Computed values

Cu2SnTe3 in Imm2, (010) surface, 12.9 Å film by DFT (r2SCAN) => work function 4.55 eV
RuIrNi2Al4 in R-3m, #166, In dopant on an Ir site, 1 in 4 by DFT (r2SCAN) => substitution energy 3.72 eV
EuH2 in Pnma, (001) surface, 13.8 Å film by hybrid DFT (HSE06) => net magnetic moment 2.33 μB/atom
W2TiMoTe8 in P1, #1, Al dopant on a Mo site, 1 in 4 by r2SCAN+rVV10 => lattice constant a 3.600 Å, lattice constant b 6.215 Å, lattice constant c 14.55 Å, mean distance from the doped site to its 6 nearest neighbours 2.800 Å, change in volume per atom 0.748 %
Ru2Co3Ni2(11-20) slab in R3m, #160, 3.8 Å film by DFT (r2SCAN) => mean distance to the nearest neighbour 2.338 Å, distance between the film's outermost nuclei 2.392 Å, shortest distance between two atoms 2.220 Å
CdGa2SiO6 in P-3m1, #164, neutral Cd vacancy defect, 40-atom cell by hybrid DFT (HSE06) => calculated widest gap near the Fermi level 1.021 eV, calculated gap between filled and empty levels 0.000 eV, net spin moment of the cell 2 μB, largest spin moment on one atom 0.248 μB
Au4LiPd2 in Immm, #71 by DFT (r2SCAN) => volume 16.1 Å³/atom
Ti2PtNi2, (100) film, about 10 Å thick (on the ordered crystal's own axes) by DFT-PBEsol => lattice constant a 2.916 Å, lattice constant b 6.724 Å, mean distance to the nearest neighbour 2.438 Å, height between the outermost atoms 8.591 Å
TiNb3C2N2 in I4/mmm, #139, neutral Nb vacancy defect (next to 4 C and 2 N), 32-atom cell, from the pure elements by hybrid DFT (HSE06) (remark: doubtful: it includes the strain energy of another functional's geometry) => formation energy 3.73 eV
ordered In0.5Al0.5Sb(100) slab in P-4m2, #115, 6.7 Å film by DFT-PBEsol (remark: doubtful) => work function 4.70 eV
ordered PbSe0.5Te0.5(100) slab in Pmmn, #59, 17.7 Å film by HSE12 => calculated smallest direct gap 1.186 eV; vs experimental value: bulk PbSe0.5Te0.5 (alloy, Fm-3m): band gap 0.3 eV (300 K, optical gap)
Ag3CdHg2P3S12 in C2, #5 by DFT (r2SCAN) => formation energy -0.33 eV/atom
Mn3Pt5 in P2/m by DFT (r2SCAN) => density of states within about 0.4 eV of the Fermi level 0.518 states/eV per atom, largest spin moment on one atom 4.146 μB
HfPdGa in P-62c, #190, Li dopant on a Pd site (10-fold site), 1 in 12 by DFT-PBEsol => density of states within about 0.4 eV of the Fermi level 0.440 states/eV per atom
CoPd4Ni3 in P3m1, #156 by hybrid DFT (HSE06) => calculated band gap 0.00 eV
Ru2Co2NiSi10, film, in (110) orientation,, about 9 Å thick (on the ordered crystal's own axes), with Ir for the outermost Co by HSE12 (remark: doubtful: this k-mesh is coarse for a metal) => work function 4.98 eV
TaRh2Ni in P4/mmm, neutral H interstitial, 32-atom cell by DFT (r2SCAN) => density of states within about 0.4 eV of the Fermi level 0.599 states/eV per atom
Bi2Sb2Ga2Te9 in C2/m, #12 by r2SCAN+rVV10 => density of states within about 0.4 eV of the Fermi level 0.176 states/eV per atom
Mn2CoAl in F-43m, #216, Sb dopant on a Co site, 1 in 8 by DFT-PBEsol (remark: doubtful) => net spin moment of the cell 18 μB, largest spin moment on one atom 2.508 μB
NiCu3 in C2/m, #12, neutral Cu vacancy defect (site 1 of 3), 32-atom cell, Ni-rich by DFT (r2SCAN) => formation energy 1.49 eV
Ti3MoCo2Si3 in Amm2, #38 by DFT-PBEsol => density of states within about 0.2 eV of the Fermi level 0.566 states/eV per atom, shear modulus (Hill average) 107.0 GPa, Young's modulus (Hill average) 272.1 GPa, Poisson's ratio (Hill average) 0.271, longitudinal speed of sound in a polycrystal 7.457 km/s, transverse speed of sound in a polycrystal 4.177 km/s
SrLaIr2Ge4(010) slab in Amm2, #38, 11.0 Å film by DFT (r2SCAN) => mean distance to the nearest neighbour 2.625 Å, distance between the film's outermost nuclei 9.167 Å, shortest distance between two atoms 2.393 Å
Cd2Si2AsP3 in C2, #5 by hybrid DFT (HSE06) (remark: doubtful: it includes the strain energy of another functional's geometry) => formation energy -0.26 eV/atom
rhombohedral NdOF by SOGGA => net magnetic moment 1.00 μB/atom